Calculated properties

POFCl2 [P21/c] (at 2 GPa) was studied in r2SCAN+D3(BJ) (remark: without LO-TO splitting), where its ω<sub>max</sub>(Γ) equals 1329 cm^-1.
GaAlSc₆Si₄ [C2/m] (+1.6% (001) biaxial strain, out-of-plane dimension fixed) was studied in PET-OMAD-S (machine-learned potential) (remark: without LO-TO splitting), where its ω<sub>max</sub>(Γ) equals 371 cm^-1.
Within PET-OMAD-S (machine-learned potential), InAl<sub>2</sub>P<sub>2</sub>N [Imm2, orthorhombic] (remark: without LO-TO splitting) is found to have an ω<sub>max</sub>(Γ) of 699 cm^-1.
Within HSE06, Sr<sub>2</sub>CuS<sub>3</sub> [Immm, orthorhombic] (remark: without LO-TO splitting) is found to have an ω<sub>max</sub>(Γ) of 322 cm^-1.
Mg<sub>3</sub>Mn<sub>3</sub>Se<sub>4</sub>Te<sub>2</sub> [P3m1, trigonal] (using the Mg<sub>3</sub>Zn<sub>3</sub>Se<sub>4</sub>Te<sub>2</sub> cell parameters) was studied in r2SCAN (remark: without LO-TO splitting), where its ω<sub>max</sub>(Γ) equals 326 cm^-1.
SrIn<sub>2</sub>I<sub>4</sub> [C2/m, monoclinic] (-2.4% biaxial (010) strain at constant perpendicular cell length) was studied in rVV10 (remark: without LO-TO splitting), where its ω<sub>max</sub>(Γ) equals 137 cm^-1.
BaCuSn3 [I4mm] was studied in HSE06 (remark: without LO-TO splitting), where its ω<sub>max</sub>(Γ) equals 166 cm^-1.
Within MACE-MPA-0 (machine-learned potential), BaSrBi<sub>2</sub>O<sub>2</sub>Te<sub>3</sub> [Cm, monoclinic] (remark: without LO-TO splitting) is found to have an ω<sub>max</sub>(Γ) of 511 cm^-1.
Within HSE06, AgZnGaS<sub>3</sub> [Cm, monoclinic] (remark: without LO-TO splitting) is found to have an ω<sub>max</sub>(Γ) of 388 cm^-1.
Within PBEsol, TiAgAu [I4mm, tetragonal] (remark: without LO-TO splitting) is found to have an ω<sub>max</sub>(Γ) of 231 cm^-1.
Within LDA, V<sub>3</sub>Se<sub>2</sub> [I4/mmm, tetragonal] (remark: without LO-TO splitting) is found to have an ω<sub>max</sub>(Γ) of 371 cm^-1.
Within PBEsol, ScHfV<sub>2</sub>P<sub>2</sub> [I4mm, tetragonal] (remark: without LO-TO splitting) is found to have an ω<sub>max</sub>(Γ) of 382 cm^-1.
Within PBEsol, PbSn4SeTe4 [I4/mmm] (remark: without LO-TO splitting) is found to have an ω<sub>max</sub>(Γ) of 119 cm^-1.
Within HSEsol, HfRuCoAl [F-43m, cubic] (remark: without LO-TO splitting) is found to have an ω<sub>max</sub>(Γ) of 306 cm^-1.
2H-SnS2 [P-3m1] (+0.8% uniaxial strain along [11-20]) was studied in r2SCAN+D3(BJ) (remark: without LO-TO splitting), where its ω<sub>max</sub>(Γ) equals 343 cm^-1. Measurements on unstrained SnS2 (P-3m1) find a highest zone-centre phonon of 339 cm⁻¹ (single crystal, room-temperature far-infrared reflectivity).
ordered Sn<sub>0.5</sub>Ge<sub>0.5</sub> [P3m1, trigonal] was studied in GFN1-xTB (tight binding) (remark: without LO-TO splitting), where its ω<sub>max</sub>(Γ) equals 264 cm^-1.
Within r2SCAN, In<sub>2</sub>Te [C2/m, monoclinic] (-1.5% (001) biaxial strain) (remark: without LO-TO splitting) is found to have an ω<sub>max</sub>(Γ) of 120 cm^-1.
calcium metatantalate (CaTa<sub>2</sub>O<sub>6</sub>) [C2/m, monoclinic] was studied in r2SCAN (remark: without LO-TO splitting), where its ω<sub>max</sub>(Γ) equals 863 cm^-1.
CaRhO<sub>6</sub>Br [P312, trigonal] (using the CaRhO<sub>6</sub>I cell parameters) was studied in r2SCAN (remark: without LO-TO splitting), where its ω<sub>max</sub>(Γ) equals 674 cm^-1.
Cu2InGaSe2S2 [Fmm2] (-2.25% uniaxial strain along [010]) was studied in r2SCAN (remark: without LO-TO splitting), where its ω<sub>max</sub>(Γ) equals 330 cm^-1.
Within HSE06, Sr3Ga4 [Immm] (remark: without LO-TO splitting) is found to have an ω<sub>max</sub>(Γ) of 201 cm^-1.
Within r2SCAN, FeSi [P6/mmm] (on the lattice of FeGe) (remark: without LO-TO splitting) is found to have an ω<sub>max</sub>(Γ) of 343 cm^-1. In experiments on unstrained FeSi (cubic B20, P213), the highest zone-centre phonon is 436 cm⁻¹ (Raman scattering).
Within PBEsol, Ca2Sn [Fm-3m] (on the lattice of Ca2Ge) (remark: without LO-TO splitting) is found to have an ω<sub>max</sub>(Γ) of 207 cm^-1.
La<sub>3</sub>RuZn<sub>2</sub> [P4/mmm, tetragonal] was studied in HSE06 (remark: without LO-TO splitting), where its ω<sub>max</sub>(Γ) equals 138 cm^-1.